Computed values

PET-OMat-S+D3(BJ) (machine-learned potential) gives orthorhombic K3LiGe4 (space group Pnma) a volume of 28.4 Å³ per atom.

When K2SnCl6 (Fm-3m) is measured, the volume is 27.64 Å³/atom (diffraction). DFT (PBEsol) predicts that antifluorite K2SnCl6 has a volume of 27.3 Å³ per atom.

DFT-LDA gives rhombohedral Sc2YInO6 (space group R3) (+1% biaxial strain in the (0001) plane) a volume of 12.2 Å³ per atom.

DFT (PBE) predicts that tetragonal Pb2HfTiO6 (space group P4mm) has a volume of 13.9 Å³ per atom.

rigid-ion Morse (force field) gives rhombohedral Zn2SnGeO6 (space group R3) a volume of 10.2 Å³ per atom.

Experimentally, AgCl (Fm-3m) has a volume of 21.33 Å³/atom (diffraction). revPBE+D3(BJ) gives B1 AgCl a volume of 20.6 Å³ per atom.

MACE-MPA-0 (machine-learned potential) gives trigonal InGaAlN3 (space group P3m1) (+2.4% uniaxial strain along [0001]) a volume of 12.8 Å³ per atom.

DFT (PBEsol) predicts that tetragonal Ta2SiC (space group P4/mmm) has a volume of 13.8 Å³ per atom.

DFT (PBEsol) predicts that rhombohedral InScZnO4 (space group R3m) has a volume of 12.6 Å³ per atom.

rigid-ion Morse (force field) predicts that orthorhombic Ba2GeO4 (space group Pnma) (at 6 GPa) has a volume of 16.1 Å³ per atom.

PET-OMAD-S (machine-learned potential) predicts that rhombohedral Ta2MoVC4 (space group R-3m) has a volume of 10.2 Å³ per atom.

r²SCAN+rVV10 predicts that orthorhombic RhNiCuAl3 (space group Cmcm) has a volume of 12.9 Å³ per atom.

When Mn (I-43m) is measured, the volume is 12.20 Å³/atom (diffraction). CHGNet 0.3.0 (machine-learned potential) predicts that cubic Mn (space group Im-3m) has a volume of 10.9 Å³ per atom.

DFT (PBE) gives Sr2HgB2O6 (space group R-3m) a volume of 13.6 Å³ per atom.

optB88-vdW predicts that B2 CoAl (space group Pm-3m) has a volume of 11.7 Å³ per atom.

Experiment gives NiSi (Pnma) at ambient pressure a volume of 12.15 Å³/atom (diffraction). PET-OMAD-S (machine-learned potential) predicts that MnP-type NiSi (space group Pnma) (at 20 GPa) has a volume of 10.7 Å³ per atom.

As measured, unstrained HgSe (F-43m) has a volume of 27.98 Å³/atom (diffraction). DFT (PBEsol) gives zinc-blende HgSe (+1.2% biaxial strain in the (001) plane) a volume of 29.2 Å³ per atom.

r²SCAN+rVV10 predicts that tetragonal LiAlBr4 (space group P-4m2) has a volume of 24.7 Å³ per atom.

DFT (PBE) predicts that Ge5Si11 (space group Pm) (+1% biaxial strain in the (001) plane) has a volume of 21.8 Å³ per atom.

DFT (PBEsol) gives Hg4Zn4S3Te5 (space group P3m1) (+1.2% uniaxial strain along [1-100]) a volume of 27.8 Å³ per atom.

rigid-ion Morse (force field) predicts that orthorhombic Sr2TiSnO6 (space group Pmm2) (at 5 GPa) (remark: doubtful) has a volume of 12.4 Å³ per atom.

PBE+D3(BJ) gives Ca5Ge3H (space group I4/mcm) a volume of 23.8 Å³ per atom.

SevenNet-l3i5 (machine-learned potential) predicts that rhombohedral LuAl3O6 (space group R3) has a volume of 9.7 Å³ per atom.

DFT (PBEsol) predicts that GeSi4C4Sn (space group Imm2) (-3% biaxial strain in the (001) plane) has a volume of 12.5 Å³ per atom.

DFT (PBE) predicts that trigonal IrCu2 (space group P-3m1) (-3% biaxial strain in the (0001) plane) has a volume of 12.6 Å³ per atom.

Experiment gives W (Im-3m) a volume of 15.85 Å³/atom (298 K, diffraction). DFT (PBE) predicts that alpha-W has a volume of 16.1 Å³ per atom.

rev-vdW-DF2 predicts that trigonal ScGe2SbTe5 (space group P3m1) has a volume of 29.2 Å³ per atom.

EAM (force field) predicts that monoclinic Fe2PtPdNi8 (space group Pm) (-3% uniaxial strain along [001]) has a volume of 11.5 Å³ per atom.

In experiments on TaPt3 (Pmmn), the volume is 15.39 Å³/atom (diffraction). PET-OMat-S (machine-learned potential) gives orthorhombic TaPt3 (space group Pmmn) a volume of 15.9 Å³ per atom.

PET-OMat-S (machine-learned potential) predicts that Ni2W3 (space group Immm) has a volume of 14.1 Å³ per atom.

rVV10 gives wurtzite GaSb (space group P6_3mc) a volume of 30.2 Å³ per atom.

rigid-ion Morse (force field) predicts that rhombohedral Mn2ZrTiO6 (space group R3) (-1.5% biaxial strain in the (0001) plane) has a volume of 11.7 Å³ per atom.